First-principles data

formula	space group	case	theory	remark	result	lab value
LaAsTe3	P2_1/m, No. 11	-	PBE	-	average volume per atom 31.2 Å3/atom	-
Co2Ca3Si4O14	Cm, No. 8	-	PBE+U	-	theoretical gap between occupied and unoccupied bands at the sampled k-points (may overestimate the band gap, reported as 0 below 0.1 eV) 1.64 eV	-
VMo3S8	Imm2, No. 44	-	r²SCAN+D3(BJ)	-	DOS near EF (about ±0.4 eV) 0.226 states/eV per atom	-
orthorhombic ScLaO3	Pnma, No. 62	+1.5% uniaxial strain along [100]	r2SCAN	-	average volume per atom 13.4 Å3/atom	unstrained ScLaO3 (Pnma): volume 13.31 Å³/atom (diffraction)
VMoTa2C4	C2/m, No. 12	+2% biaxial strain in the (001) plane, other dimensions held	RPBE	-	DOS near EF (about ±0.2 eV) 0.419 states/eV per atom	-
HfO2	P3121	-	SevenNet-l3i5+D3(BJ) (machine-learned potential)	doubtful	enthalpy of formation -3.22 eV/atom	HfO2 (monoclinic, P21/c): formation enthalpy -1144.7 kJ/mol (298 K)
NiFe3B2	Fmm2, No. 42	-	LDA	-	magnetic moment per atom 0.69 μB/atom	-
Sn4Cu3Pt	P2/m, No. 10	-	PBE	without LO-TO splitting	highest optical phonon frequency at Γ 226 cm-1	-
Bi2AlTlHf	P-4m2, No. 115	-	LDA	-	DOS near EF (about ±0.2 eV) 0.697 states/eV per atom	-
LiInO2	R-3m	-	MACE-MPA-0 (machine-learned potential)	-	G_VRH 42.73 GPa; VRH-averaged elastic modulus E 111.3 GPa; single-crystal elastic constant C11 219.5 GPa; single-crystal elastic constant C12 78.08 GPa; single-crystal elastic constant C13 34.86 GPa; single-crystal elastic constant C33 142.9 GPa	-
PbCdSTe	R3m, No. 160	-	LDA	-	minimum optical phonon frequency ω_min at the Γ point (imaginary modes negative) 70.17 cm-1	-
ordered WS1.25Se0.75	Pm, No. 6	Pm order with 45% unlike pairs	PBEsol	-	theoretical band gap Eg 0.80 eV	-
Cr3SiO8	Pmmm	-	MS2	-	DOS near EF (about ±0.4 eV) 0.227 states/eV per atom; electron spin polarization in an energy window around EF 99.42 %; maximum local spin moment 2.223 μ_B	-
Ga2InPAs2	P3m1, No. 156	-	PBEsol	-	enthalpy of formation -0.26 eV/atom	-
A15 V3Pb	Pm-3n	-	PBE	-	enthalpy of formation 0.21 eV/atom	-
ordered In0.25Ga0.75Se	P3m1, No. 156	-1.5% biaxial strain in the (0001) plane	LDA	-	CBM effective mass 0.09 m_e	-